Calculated properties

| Crystal | Symmetry | Case | lab value | Theory | Remark | Result |
|---|---|---|---|---|---|---|
| monoclinic Mo2S2SeTe | Cm, No. 8 | - | - | PET-OMAD-S+D3(BJ) (machine-learned potential) | without LO-TO splitting | top zone-centre optical mode 426 cm-1 |
| monoclinic Mg4Pd6SbAs | C2/m, No. 12 | - | - | HSE | - | calculated energy gap 0.00 eV |
| rhombohedral Ir | R-3m, No. 166 | - | Ir (Fm-3m): volume = 14.15 Å³/atom (diffraction) | rev-vdW-DF2 | - | volume 14.3 Å^3/atom |
| Ag2LuBiTe4 | P2/m | - | - | MS2 | doubtful: it includes the strain energy of another functional's geometry | formation energy from the elements -0.44 eV/atom |
| cubic HfAuAl | F-43m, No. 216 | - | - | GGA-PBEsol | - | VRH shear modulus G 63.08 GPa; Young's modulus E in the Hill approximation 163.6 GPa; elastic constant C11 200.6 GPa; elastic constant C12 101.3 GPa; elastic constant C44 74.03 GPa |
| Ag2Pt5 | I4/mmm | - | - | r²SCAN | - | calculated energy gap 0.00 eV |
| triclinic Ca2V2O7 | P-1, No. 2 | +1% biaxial strain in the (001) plane | - | r²SCAN | - | volume 13.3 Å^3/atom |
| orthorhombic Ca2Mg2AsTe2Cl | Imm2, No. 44 | - | - | GGA-PBEsol | - | volume 26.5 Å^3/atom |
| Si5Sn | P3m1 | - | - | GFN1-xTB (tight binding) | - | VRH shear modulus G 35.72 GPa; Young's modulus E in the Hill approximation 92.59 GPa; elastic constant C11 125.5 GPa; elastic constant C12 50.97 GPa; elastic constant C13 44.50 GPa; elastic constant C33 152.0 GPa |
| monoclinic In2CuSn | Pm, No. 6 | - | - | LDA | - | N(E) within ~0.2 eV of EF 0.368 states/eV per atom; average electron speed at the Fermi level 8.851 10⁵ m/s |
| hexagonal CrCo2 | P63/mmc, No. 194 | - | - | LDA | - | elastic constant C33 599.7 GPa; elastic constant C44 124.7 GPa; Poisson's ratio (Voigt–Reuss–Hill average) 0.291; polycrystalline longitudinal sound velocity 7.295 km/s; transverse acoustic velocity vT in polycrystalline form 3.962 km/s; θD from the mean sound velocity 610.7 K |
| orthorhombic K2PtS2 | Immm, No. 71 | +1% biaxial strain in the (010) plane | K2PtS2 (Immm): a = 3.59, b = 7.08, c = 9.37 Å (diffraction, on the paper's own axes) | r²SCAN | - | lattice parameter a 3.653 angstrom; unit-cell edge length b 7.056 angstrom; c-axis length 9.496 angstrom; D_calc 4.578 g/cm³; mean distance to the closest neighbouring atom 2.737 angstrom; shortest center-to-vertex distance in the K coordination polyhedron 3.273 angstrom |
| CdIn2GeN4 | I-42m | - | - | GGA-PBEsol | - | volume 14.2 Å^3/atom |
| monoclinic Ag2Na3H5 | C2/m, No. 12 | - | - | BEEF-vdW | doubtful | hole effective mass (harmonic mean over directions) 1.096 m_0 |
| In2S2Te | I41md | - | - | r²SCAN | - | compression modulus 19 GPa |
| RbLiMgSe2 | I-4m2 | - | - | AFQMC | - | cohesive energy 3.356 eV/atom |
| YAl2Ga2 | I4/mmm | - | - | MACE-MPA-0 (machine-learned potential) | - | formation energy from the elements -0.28 eV/atom |
| trigonal PdAu2InSb | P3m1, No. 156 | - | - | MACE-MPA-0 (machine-learned potential) | doubtful: it relaxed to a cell whose proportions differ from the given one's by over 8% | formation energy from the elements -0.17 eV/atom |
| tetragonal BaAg2Se2 | I4/mmm, No. 139 | on the lattice of BaAg2S2 | - | r²SCAN | - | mean distance to the closest neighbouring atom 2.830 angstrom; average of the 4 shortest interatomic distances from the Se site 2.709 angstrom |
| Sc3SnO | Pm-3m | - | - | GGA-PBEsol | - | formation energy from the elements -1.63 eV/atom |
| tetragonal ordered Hf0.5Ti1.5Zn | P4mm, No. 99 | - | - | PET-OMat-S (machine-learned potential) | - | wavenumber of the lowest-lying optical phonon at the Brillouin zone centre (negative if imaginary) 94.27 cm-1 |
| monoclinic RbLiMg3O4 | Cm, No. 8 | - | - | HSE | - | volume 12.7 Å^3/atom |
| tetragonal Li5PS | P4/mmm, No. 123 | - | - | r²SCAN | - | CBM effective mass 0.51 m_0 |
| trigonal BaLaZn2Si2 | P-3m1, No. 164 | -1% biaxial strain in the (0001) plane | - | HSE | - | volume 24.4 Å^3/atom |
| ε-Ti2N | - | -0.75% uniaxial strain along [110] | - | r²SCAN | - | average lateral strain 0.144 % |
| KCdTlCl6 | P312 | - | - | MS-PBEl | - | CBM effective mass 1.13 m_0 |
| rhombohedral ScKTe2 | R3m, No. 160 | - | - | SevenNet-0 (machine-learned potential) | - | wavenumber of the lowest-lying optical phonon at the Brillouin zone centre (negative if imaginary) 51.77 cm-1 |
| chalcopyrite CuAlTe2 | - | -0.8% biaxial strain in the (001) plane | - | PBEsol+D3 | - | elastic strain energy -0.102 meV/atom; average in-plane stress (σxx + σyy)/2 (tensile > 0) -0.512 GPa |
| cubic RuRhInSn | F-43m, No. 216 | - | - | LDA | - | N(E) within ~0.2 eV of EF 0.563 states/eV per atom; average electron speed at the Fermi level 3.512 10⁵ m/s |
| monoclinic Ba2CaMgZn2Se6 | C2/m, No. 12 | - | - | PET-OMat-S (machine-learned potential) | - | VRH shear modulus G 18.01 GPa; Young's modulus E in the Hill approximation 45.36 GPa; largest normal-mode wavenumber at the simulation cell's Brillouin-zone center 238.4 cm-1; Poisson's ratio (Voigt–Reuss–Hill average) 0.259; polycrystalline longitudinal sound velocity 3.403 km/s; transverse acoustic velocity vT in polycrystalline form 1.940 km/s |
| Si5C2Ge2Sn | R3m | - | - | PET-MAD-S 1.6 (machine-learned potential) | - | elastic constant C44 34.46 GPa; Poisson's ratio (Voigt–Reuss–Hill average) 0.315; polycrystalline longitudinal sound velocity 5.844 km/s; transverse acoustic velocity vT in polycrystalline form 3.038 km/s; θD from the mean sound velocity 391.2 K |
| PbCd5Se6 | R3 | - | - | GGA-PBEsol | doubtful | orientationally averaged electronic relative permittivity εr,∞ 7.617; static refractive index n(0) averaged over directions 2.760 |